Computed values

formula & space group & system & method & atomic volume [Å³ per atom] & measured \\
\hline
TaNb2Au6In3 & Cmmm & - & PBEsol & 18 & - \\
Ba$_{2}$Mg & I4/mmm, tetragonal & - & PET-MAD-S 1.6 (machine-learned potential) & 50 & - \\
ZrPtGa & P6$_{3}$/mmc, hexagonal & - & optB88-vdW & 17 & - \\
Sr$_{2}$SeTe & P4/mmm, tetragonal & - & PBEsol & 33 & - \\
B20 PtAl & P2$_{1}$3, cubic & +1.2% uniaxial strain parallel to [111] & r²SCAN & 15 & - \\
Li4CuNBrCl & Imm2 & - & r²SCAN & 16 & - \\
CdCo3Al2 & P4/mmm & - & PET-OMat-S (machine-learned potential) & 13 & - \\
Ba$_{3}$Mg$_{3}$SbAs$_{2}$H$_{3}$ & R3, rhombohedral & - & r2SCAN+SOC & 24 & - \\
BaCu2GeSe4 & I222 & +1.5% biaxial strain in the (001) plane & r2SCAN+rVV10 & 26 & - \\
Zr2Ti2CN & Cmmm & - & PET-MAD-S 1.6 (machine-learned potential) & 15 & - \\
Cd$_{4}$SnSe$_{5}$ & I4/mmm, tetragonal & - & HSE06 & 24 & - \\
CsLi$_{2}$Cl$_{2}$I & P2$_{1}$/m, monoclinic & - & PET-MAD-S 1.6 (machine-learned potential) & 31 & - \\
Zr$_{2}$C & P-3m1, trigonal & - & HSEsol & 17 & - \\
Li$_{2}$ZnBr$_{3}$Cl & Cm, monoclinic & - & PET-OMAD-S+D3(BJ) (machine-learned potential) & 24 & - \\
Cd$_{4}$SSe$_{2}$Te & R3m, rhombohedral & - & r²SCAN & 29 & - \\
Ca$_{2}$BiBr & R-3m, rhombohedral & +2% uniaxial strain parallel to [0001] & HSE06 & 34 & - \\
BaSrSb$_{2}$O$_{4}$Cl$_{2}$ & Amm2, orthorhombic & - & MACE-MPA-0 (machine-learned potential) & 21 & - \\
ZnCd$_{3}$S$_{3}$Se & P3m1, trigonal & pressurized to 1 GPa & SG4 & 24 & - \\
MnFe2 & Cmcm & - & PET-OMat-S (machine-learned potential) & 10 & - \\
cubic perovskite BaMoO$_{3}$ & - & -0.5% uniaxial strain parallel to [001] & WC & 13 & - \\
zinc-blende MgSe & - & +1.2% isotropic strain within the (111) plane & PBEsol & 27 & - \\
TiRuRhSn & F-43m, cubic & - & r2SCAN-L & 16 & - \\
L10 VIr & - & +1% isotropic strain within the (100) plane & PBEsol & 14 & unstrained VIr (P4/mmm): volume 13.79 Å³/atom (diffraction) \\
MgY$_{2}$SiO$_{6}$ & R-3, rhombohedral & - & PBE0 & 10 & - \\